[PBE] K2B2ZrO6 (space group R-3m): lattice constant a = 5.340 Å, c-axis lattice parameter = 17.94 Å, ρ_calc = 3.228 g/cm³, avg. NN distance rNN = 1.717 Å, average distance from B to its 3 nearest neighbors = 1.388 Å [experiment: a = 5.283, c = 17.518 Å (diffraction structure determination)]
[HSE06@PBE] γ-lithium aluminium oxide(001) slab, 4.7 Å film: calculated Eg (direct) = 5.081 eV
[LDA] GaAl3As4 (space group R3m, rhombohedral), Pb substitutional on Al (site 3 of 3), 1 in 12 (remark: doubtful): calculated maximum bandgap in the neighbourhood of the Fermi energy = 0.230 eV [experiment: undoped Ga0.25Al0.75As (alloy, F-43m): band gap = 2.0 eV (300 K, indirect, Schottky barrier photoresponse)]
[revTPSS] In4Sb3As (space group P-43m), Pb substituting for In, 1 in 16 (remark: doubtful: it includes the strain energy of another functional's geometry): substitutional energy = 0.79 eV
[r2SCAN] Zn6As3BrCl2 (space group P31m), (10-10) surface, 18.5 Å film: E_surf = 0.13 J/m^2
[PET-MAD-S 1.6 (machine-learned potential)] Ge8SnSi (space group Cm, monoclinic): bulk modulus B0 = 61 GPa
[r2SCAN+rVV10] WMoSe4 (space group P-3m1, trigonal), vanadium substitutional on Mo, 1 in 6 (remark: doubtful): total magnetization of the cell = 0.500 μB, largest local spin magnetic moment μ_spin = 0.276 μB
[vdW-DF-cx] beta-disilver telluride(010) slab (space group P2_1/c, monoclinic), 4.5 Å film (remark: doubtful: it includes the strain energy of another functional's geometry): E_surf = 0.53 J/m^2